DFT results

RuGa2Al6 (space group P-62m) by hybrid DFT (HSE06) => volume 16.0 Å³/atom
Ca2HgZnTe4 (space group R3m) by GW (G0W0 from HSE06) => computed band gap 1.66 eV
ZrTe2 (zirconium ditelluride) (space group R-3m) by r2SCAN+D3(BJ) => density of states within about 0.2 eV of the Fermi level 0.213 states/eV per atom, mean Fermi velocity 4.290 10⁵ m/s
Hf6Ga2C (space group P4/mmm) by DFT (PBEsol) => bulk modulus 134 GPa
CdPd2Cu (space group Fm-3m), same cell size and shape as ZnPd2Cu by MACE-MPA-0 (machine-learned potential) (remark: without LO-TO splitting) => highest zone-center phonon frequency 225 cm-1
Rb2H2Te (space group C2/c) by mBEEF => computed smallest direct gap 3.804 eV
Fr2CdTe2 (space group Ibam) by PET-MAD-S 1.6 (machine-learned potential) => volume 48.0 Å³/atom
CoAl2Si (space group P6_3/mmc) by PBEsol+DMFT => largest lasting moment of a d shell in the paramagnet 0.074 μB, largest instantaneous moment of a d shell 1.323 μB, mass enhancement of the quasiparticles 1.088
SrCuAg (space group P-6m2) by hybrid DFT (HSE06) => computed band gap 0.00 eV
TiCoCuIn (space group F-43m) by DFT (PBEsol) (remark: without LO-TO splitting) => highest zone-center phonon frequency 230 cm-1
Si6CSn2Ge3 (space group C2) by hybrid DFT (HSE06) => hole mass (harmonic mean over directions) 0.188 m_e, energy of mixing from Si6CGe5 and Si6CSn5 in the C2 structure 15.64 meV/atom
Cu5S4Te (space group R3m) by MACE-MPA-0 (machine-learned potential) (remark: without LO-TO splitting) => highest zone-center phonon frequency 325 cm-1
TiPtS2Se2 (space group P-3m1), same cell size and shape as HfPtS2Se2 by r2SCAN+SOC (remark: doubtful: the gap is so narrow that the bands may be crossed or inverted) => computed smallest direct gap 0.092 eV
Ga3VO7 (space group R3m) by DFT (r2SCAN) (remark: without LO-TO splitting) => highest zone-center phonon frequency 1014 cm-1
Ca2Al2Se5 (space group P-3m1) by PBEsol+D3(BJ) (remark: without LO-TO splitting) => highest zone-center phonon frequency 474 cm-1
Sr3CaBi6 (space group C2) by DFT (PBEsol) => density 7.685 g/cm³, mean distance to the nearest neighbour 3.308 Å, lattice constant a 9.113 Å, lattice constant b 9.410 Å, lattice constant c 9.016 Å, β of the conventional cell 119.5 °
Ta3N2 (space group R-3c) by HISS+SOC => computed band gap 0.00 eV
CsRbLi2Se2 (space group P4mm) by PET-MAD-S 1.6 (machine-learned potential) => elastic constant C44 9.77 GPa, Poisson's ratio (Hill average) 0.247, longitudinal speed of sound in a polycrystal 3.124 km/s, transverse speed of sound in a polycrystal 1.812 km/s, elastic Debye temperature 197.3 K
CaAu2Si (space group R-3m), on the lattice of CaCu2Si by hybrid DFT (HSE06) => density of states within about 0.2 eV of the Fermi level 0.349 states/eV per atom, mean Fermi velocity 9.082 10⁵ m/s
Mg3Hg3S4Se2 (space group P4mm) by PET-OMat-S (machine-learned potential) => bulk modulus 58 GPa
delafossite ScCuO2 (space group R-3m) by hybrid DFT (HSE06) => computed smallest direct gap 3.684 eV; vs expt.: optical gap 3.88 eV (3-layer polytype, powder, UV-vis absorption spectra)
InGa5Sb6 (space group P-4m2) by hybrid DFT (HSE06) => computed band gap 0.60 eV
HfMoSi2C4 (space group P3m1), +2% (0001) biaxial strain by hybrid DFT (HSE06) (remark: doubtful: the average over energy may be far from the value at the Fermi level itself, and can even change the other way) => density of states within about 0.2 eV of the Fermi level 0.253 states/eV per atom
MgLaCd2 (space group Fm-3m) by hybrid DFT (HSE06) => computed band gap 0.00 eV